{"formula": "Cu3VTe2Se2", "sg": "Cmm2", "xc": "HSE06 hybrid DFT", "high-frequency dielectric constant": 7.79, "index of refraction (n)": 2.79, "birefringence Δn": 0.164, "below-gap reflectance": 0.223, "clamped-ion polarisability [Å³ per formula unit]": 31.4}
{"formula": "tetragonal Y4Na5Si4O16F", "sg": "No. 82", "xc": "r2SCAN meta-GGA", "high-frequency dielectric constant": 2.96, "ionic contribution to the dielectric constant": 8.54, "index of refraction (n)": 1.72, "birefringence Δn": 0.013, "below-gap reflectance": 0.070, "clamped-ion polarisability [Å³ per formula unit]": 34.0}
{"formula": "rhombohedral CaFe2Sb2P6O24", "sg": "No. 148", "xc": "r2SCAN+U and HSE06", "high-frequency dielectric constant": 2.92, "ionic contribution to the dielectric constant": 5.06, "index of refraction (n)": 1.71, "birefringence Δn": 0.013, "below-gap reflectance": 0.068, "clamped-ion polarisability [Å³ per formula unit]": 41.3}
{"formula": "trigonal SnCaTeO6", "sg": "No. 149", "xc": "HSE06 hybrid DFT", "high-frequency dielectric constant": 3.23, "index of refraction (n)": 1.80, "birefringence Δn": 0.171, "below-gap reflectance": 0.081, "clamped-ion polarisability [Å³ per formula unit]": 12.3}
{"formula": "rhombohedral SmNaSe2", "sg": "No. 166", "xc": "HSE06 hybrid DFT", "high-frequency dielectric constant": 5.43, "index of refraction (n)": 2.33, "birefringence Δn": 0.275, "below-gap reflectance": 0.159, "clamped-ion polarisability [Å³ per formula unit]": 14.9}
{"formula": "hexagonal CoNa6Se4", "sg": "No. 186", "xc": "HSE06 hybrid DFT", "high-frequency dielectric constant": 4.07, "index of refraction (n)": 2.02, "birefringence Δn": 0.034, "below-gap reflectance": 0.114, "clamped-ion polarisability [Å³ per formula unit]": 31.9}
{"formula": "orthorhombic AgYSrSe2S", "sg": "No. 63", "xc": "r2SCAN meta-GGA", "high-frequency dielectric constant": 6.40, "ionic contribution to the dielectric constant": 10.1, "index of refraction (n)": 2.53, "birefringence Δn": 0.117, "below-gap reflectance": 0.188, "clamped-ion polarisability [Å³ per formula unit]": 22.7}
{"formula": "Lu2MnS4", "sg": "Fd-3m", "xc": "HSE06 hybrid DFT", "high-frequency dielectric constant": 5.30, "index of refraction (n)": 2.30, "birefringence Δn": 0.000, "below-gap reflectance": 0.155, "clamped-ion polarisability [Å³ per formula unit]": 22.7}
{"formula": "orthorhombic CrAsO4", "sg": "No. 62", "xc": "HSE06 hybrid DFT", "high-frequency dielectric constant": 3.85, "index of refraction (n)": 1.96, "birefringence Δn": 0.020, "below-gap reflectance": 0.106, "clamped-ion polarisability [Å³ per formula unit]": 7.85}
{"formula": "Ca3Mg2Fe(CO3)6", "sg": "P-1", "xc": "r2SCAN+U and HSE06", "high-frequency dielectric constant": 2.67, "ionic contribution to the dielectric constant": 4.99, "index of refraction (n)": 1.64, "birefringence Δn": 0.178, "below-gap reflectance": 0.058, "clamped-ion polarisability [Å³ per formula unit]": 27.6}
{"formula": "Nb2MoO6", "sg": "P2/c", "xc": "r2SCAN+U and PBEsol+U", "high-frequency dielectric constant": 12.7, "ionic contribution to the dielectric constant": 20.4, "index of refraction (n)": 3.57, "birefringence Δn": 2.333, "below-gap reflectance": 0.316, "clamped-ion polarisability [Å³ per formula unit]": 20.4}
{"formula": "cubic PuO2", "sg": "No. 225", "xc": "r2SCAN and HSE06", "high-frequency dielectric constant": 5.36, "ionic contribution to the dielectric constant": 12.6, "index of refraction (n)": 2.32, "birefringence Δn": 0.000, "below-gap reflectance": 0.157, "clamped-ion polarisability [Å³ per formula unit]": 5.58, "measured": "refractive index 2.402 (at 589 nm)"}
{"formula": "Y3InO6", "sg": "Cmc21", "xc": "HSE06 hybrid DFT", "high-frequency dielectric constant": 3.89, "index of refraction (n)": 1.97, "birefringence Δn": 0.081, "below-gap reflectance": 0.107, "clamped-ion polarisability [Å³ per formula unit]": 16.1}
{"formula": "trigonal Pd3P2Se6S2", "sg": "No. 164", "xc": "r2SCAN and r2SCAN+rVV10", "high-frequency dielectric constant": 7.32, "ionic contribution to the dielectric constant": 0.71, "index of refraction (n)": 2.70, "birefringence Δn": 0.012, "below-gap reflectance": 0.212, "clamped-ion polarisability [Å³ per formula unit]": 52.7}
{"formula": "orthorhombic VSrKO4", "sg": "No. 62", "xc": "r2SCAN meta-GGA", "remark": "has imaginary modes", "high-frequency dielectric constant": 3.17, "index of refraction (n)": 1.78, "birefringence Δn": 0.020, "below-gap reflectance": 0.079, "clamped-ion polarisability [Å³ per formula unit]": 10.8, "ωLO,max [cm⁻¹]": 932}
{"formula": "Sr-celsian (Al2SrSi2O8)", "sg": "No. 15", "xc": "HSE06 hybrid DFT", "high-frequency dielectric constant": 2.45, "index of refraction (n)": 1.56, "birefringence Δn": 0.011, "below-gap reflectance": 0.048, "clamped-ion polarisability [Å³ per formula unit]": 13.7, "measured": "refractive index 1.5741 (at 589 nm, least principal value, immersion)"}